DFT results

formula, space group, system, theory, remark, result, experiment
Hf3Zr2S8Te2, -, sheet, HSE, -, electron affinity 4.87 eV, -
Si₄CGe₃, "Cm, monoclinic", -, MACE-MPA-0 (machine-learned potential), -, average volume per atom 18.4 Å³/atom, -
NiSn, P6/mmm, -, r²SCAN, -, average volume per atom 17.0 Å³/atom, NiSn (P63/mmc): volume 18.18 Å³/atom (diffraction)
VNbO₄, "Pmma, orthorhombic", -, HSE, -, average volume per atom 18.0 Å³/atom, -
In₂GaAl₃Sb₆, "P3m1, trigonal", "neutral V_{In} center (site 1 of 2), 36 atoms/cell", WC, "doubtful: the moment doesn't fit the electron count, so bands are partly filled on this k-mesh", total magnetization of the cell 0.621 Bohr magnetons; maximum local spin moment 0.174 Bohr magnetons, -
BaLaFeO4, I4mm, "(100) surface, 5.6 Å film", r²SCAN, -, ionization energy 3.01 eV, -
ZrNbSn₂S₈, "Pm, monoclinic", "Ga_{Sn} center (site 2 of 2), substitution level 1/8", rVV10, doubtful, substitution energy -0.45 eV, -
ikunolite (Bi4S3), R-3m, "neutral S vacancy (6-fold site), 28-atom cell", rVV10, -, average DOS within approximately ±0.4 eV of the Fermi level 0.313 states/eV per atom, -
Hf₅TiMo₂C₄N₄, "C2, monoclinic", -, GGA-PBEsol, -, average DOS within approximately ±0.4 eV of the Fermi level 0.344 states/eV per atom; ΔE_mix vs. Imm2 Ti₃MoC₂N₂ and Imm2 Hf₃MoC₂N₂ 17.79 meV/atom, -
Mg₂Ni₃In₃, "P6₃/mcm, hexagonal", "Ge_{In} center, substitution level 1/12", GGA-PBEsol, -, substitution energy -0.25 eV, -
Sr3YAu4Al4, Pm, -, r²SCAN, -, average DOS within approximately ±0.4 eV of the Fermi level 0.503 states/eV per atom; ΔE_mix vs. Pnma SrAuAl and Pnma YAuAl 26.48 meV/atom, -
BaAgSi, Immm, "(100) surface, 8.9 Å film", BLYP, doubtful, average DOS within approximately ±0.2 eV of the Fermi level 0.678 states/eV per atom, -
RuPtNi₂Si₈, "P1̄, triclinic", "Co_{Ni} center, substitution level 1/6", BEEF-vdW, doubtful: it includes the strain energy of another functional's geometry, substitution energy -0.48 eV, -
gallium niobate(010) surface, "Pnc2, orthorhombic", 7.0 Å slab, GGA-PBEsol, -, electron affinity 5.65 eV, -
HfWN, P3m1, "(11-20) surface, 7.8 Å film", r²SCAN+D3(BJ), -, electron work function 3.35 eV, -
Na2BSO4F3, P-1, "N substituting for O (site 2 of 4), 4.17% N", r²SCAN, doubtful: the cell isn't fully relaxed, total magnetization of the cell 1 Bohr magnetons; maximum local spin moment 0.516 Bohr magnetons, -
platinum diselenide, "Pa3̄, cubic", -, GGA-PBEsol, -, mass per unit volume 10.14 g/cc; mean nearest-neighbour distance 2.531 Å; a-axis length 6.138 Å; mean bond length at the Pt site for 6-fold coordination 2.531 Å, PtSe2 (P-3m1): density 9.53 g/cm³
nickel bismuthide, "Cmcm, orthorhombic", -, HSE, -, calculated energy band gap 0.00 eV, "NiBi (B8_1, P63/mmc): band gap 0 eV (a metal, no gap)"
RbICl(100) surface, "P1̄, triclinic", 4.6 Å slab, r²SCAN, -, mean nearest-neighbour distance 2.996 Å; film thickness t from the outermost nuclear positions 2.301 Å; minimum interatomic distance 2.790 Å, -
ZrV2Te6, -, sheet, r²SCAN+D3(BJ)-ATM, -, electron work function 5.32 eV, -
Ba₂Pb₂Ta₃NbO₁₂, "I4mm, tetragonal", -, GGA-PBEsol, -, average DOS within approximately ±0.4 eV of the Fermi level 0.327 states/eV per atom; ΔE_mix vs. P4/mmm BaPbTa₂O₆ and P4/mmm BaPbNb₂O₆ -3.997 meV/atom, -
Ca₂MgS₃, "P3̄m1, trigonal", "Se_{S} center (next to 6 Ca), substitution level 1/12", LDA (VWN), -, calculated largest gap near EF 2.302 eV; calculated energy separation between the highest filled and lowest empty states 2.302 eV, -
HgZnSe2, P3m1, "Ga substituting for Zn (site 4 of 4), 1 in 12", GGA-PBEsol, -, substitution energy 0.92 eV, -
Ti₄InSbN₂, "P6̄m2, hexagonal", -, DFT-LDA, -, average DOS within approximately ±0.4 eV of the Fermi level 0.605 states/eV per atom, -